Simulation summary

* Mg3Zn5O8 in Pm, neutral Mg-on-Zn antisite (site 2 of 5), 32-atom cell, from the pure elements: PBE energy of formation -2.5 eV
* SiP in C2/m, no. 12, two-dimensional structure, 2 layers: r2SCAN IP 5.6 eV
* wurtzite AlN in P63mc, Sn substituting for Al, 1 in 18: MS2 total magnetic moment per cell 0.926 μB, maximum atom-resolved spin moment 0.162 μB
* MgCuAl<sub>2</sub> in Cmcm, no. 63: r2SCAN average volume per atom 16 Å³ per atom; vs observed: volume = 16.55 Å³/atom (diffraction)
* rutile GeO<sub>2</sub>(101), 4.8 Å film: r2SCAN IP 8.5 eV
* Hg2ZnTe3, (010) film, about 13 Å thick ({110} on the underlying cubic axes), with Se for the outermost Te: LDA IP 5.2 eV
* ScVSi2S2 in P4mm, Cr substituting for V, 1 in 4: PBE density of states N(E) averaged over approximately E<sub>F</sub> ± 0.4 eV 0.415 states/eV per atom, spin polarisation near the Fermi level 33.84 %, total magnetic moment per cell 3.729 μB, maximum atom-resolved spin moment 2.198 μB
* Ru2CoNiAl4 in Cmmm: PET-OMat-S (machine-learned potential) bulk elastic modulus 175 GPa
* β-Li<sub>2</sub>SO<sub>4</sub> in P2<sub>1</sub>/c, no. 14: HSE06@PBE calculated E<sub>g</sub> 7.9 eV
* ordered ZnS<sub>0.5</sub>Te<sub>0.5</sub> in R3m, no. 160, substitutional In impurity at the Zn site (next to 3 S and 1 Te), 1 in 14: PBE (remark: doubtful) total magnetic moment per cell 0.926 μB
* MnFePtGa in F-43m, (110) surface, 8.5 Å film: PBE density of states N(E) averaged over approximately E<sub>F</sub> ± 0.2 eV 0.994 states/eV per atom, spin polarisation near the Fermi level -41.62 %, maximum atom-resolved spin moment 3.530 μB
* Mg5ZnO6 in P2/m, Cu substituting for Zn, 1 in 4: PBE unit-cell parameter a 5.202 angstrom, unit-cell edge length b 3.023 angstrom, unit-cell parameter c 7.380 angstrom, mean dopant–neighbour distance over the 6 closest atoms 2.159 angstrom, ΔV<sub>atom</sub>/V<sub>atom</sub> -0.100 %